Calculated properties

indium oxide In2O3 (#12), uniaxial strain ε = +3% along [100]
functional: PET-OMAD-S (machine-learned potential)
elastic strain energy: 3.460 meV atom⁻¹
uniaxial stress (+ tensile, − compressive): 1.428 GPa

BaSrPb4Te6 (C2/m), -3.6% uniaxial strain along [010], other dimensions held
functional: PET-OMAD-S (machine-learned potential)
elastic strain energy: 9.313 meV atom⁻¹
uniaxial stress (+ tensile, − compressive): -2.442 GPa

CuGa3P2Te2 (#115)
functional: r2SCAN meta-GGA
hole effective mass (harmonic mean over directions): 0.219 m0

AlB3P2As2 (#156), -2% (0001) biaxial strain
functional: GGA-PBEsol
remark: without LO-TO splitting
highest phonon wavenumber at q = 0 (without LO–TO splitting): 740 cm-1

ordered GaTe0.25Se0.25S0.5 (#160)
functional: rVV10
incompressibility: 32 GPa

ZrTi2Si6 (C222)
functional: MS1
density of electronic states g(E) within roughly 0.2 eV on either side of the Fermi level: 0.404 states/eV per atom

yttrium tantalum germanide YTaGe (#129), in the YZrGe lattice
functional: vdW-DF3-opt2
density of electronic states g(E) within roughly 0.2 eV on either side of the Fermi level: 0.981 states/eV per atom

rock salt SrSe
functional: LDA+SOC
average volume per atom: 29 Å3/atom
measured: volume = 30.23 Å³/atom (diffraction)

NaCuS (P63/mmc)
functional: HSE03
computed minimum direct energy gap: 1.268 eV
hole effective mass (harmonic mean over directions): 0.335 m0
polycrystalline shear modulus in the Voigt-Reuss-Hill approximation: 25.67 GPa
E_VRH: 65.33 GPa
c11: 133.6 GPa
c12: 61.06 GPa

CdCN2 (#166)
functional: PET-OMAD-S (machine-learned potential)
Debye characteristic temperature from elastic data: 301.0 K

magnesium carbide Mg2C3 (#12), uniaxial strain ε = +2.4% along [001]
functional: HSE06 hybrid DFT
computed bandgap energy: 2.0 eV

La-In-Sn-Al compound La2InSn3Al4 (#38), in the La2InGa3Al4 lattice
functional: HSE06 hybrid DFT
density of electronic states g(E) within roughly 0.2 eV on either side of the Fermi level: 0.375 states/eV per atom

Nb-Mo-Pd compound NbMoPd (#129)
functional: r2SCAN meta-GGA
formation energy: -0.2 eV/atom

SrAg2Ga (R-3m), +0.8% uniaxial strain along [1-100]
functional: r2SCAN meta-GGA
frequency of the lowest Γ-point optical mode (negative values denote imaginary frequencies): 42.45 cm-1

TiCuGa2 (P4/mmm)
functional: GGA-PBEsol
density of electronic states g(E) within roughly 0.2 eV on either side of the Fermi level: 0.409 states/eV per atom
average electron speed at the Fermi level: 4.891 10⁵ m/s
polycrystalline shear modulus in the Voigt-Reuss-Hill approximation: 75.57 GPa
E_VRH: 190.3 GPa
c11: 214.2 GPa
c12: 87.12 GPa

zinc blende AlP, uniaxial strain ∥ [111]: +3.6%, transverse dimensions constant
functional: DFT-LDA
computed minimum direct energy gap: 2.731 eV
measured: unstrained AlP (F-43m): smallest direct gap = 3.62 eV

ordered BaSe0.75Te0.25 (#139), uniaxial strain ε = +1% along [110]
functional: GGA-PBEsol
elastic strain energy: 0.494 meV atom⁻¹
uniaxial stress (+ tensile, − compressive): 0.431 GPa

HfNb2N (P4/nmm), +2% biaxial strain in the (001) plane
functional: GGA-PBEsol
average volume per atom: 15 Å3/atom

Nb5MoCN5 (#156)
functional: PET-OMat-S (machine-learned potential)
formation energy: -0.9 eV/atom

ScPS2Se2 (#5)
functional: r²SCAN+D3(BJ)
hole effective mass (harmonic mean over directions): 1.226 m0

cesium sodium palladium hydride CsNaPdH2 (#107)
functional: DFT-LDA
remark: doubtful
mean electronic dielectric constant ε∞: 11.00
directionally averaged long-wavelength refractive index: 3.317

W-Pt-Cu compound WPt2Cu (#123), +1.5% (100) biaxial strain
functional: HSE06 hybrid DFT
density of electronic states g(E) within roughly 0.2 eV on either side of the Fermi level: 0.305 states/eV per atom
average electron speed at the Fermi level: 7.535 10⁵ m/s
elastic strain energy: 9.413 meV atom⁻¹
average in-plane normal stress (+ tensile, − compressive): 6.776 GPa

ordered Ge2.5Sn0.5N4 (#166)
functional: HSE06 hybrid DFT
computed minimum direct energy gap: 2.689 eV

Si4Ge3Sn (Cm)
functional: GGA-PBEsol
lattice parameter along the a axis: 14.31 Å
unit-cell edge length b: 4.004 Å
lattice constant c: 6.534 Å
mass per unit volume: 3.999 g/cc
mean distance to the closest neighbouring atom: 2.402 Å
β (conventional cell): 95.32 degrees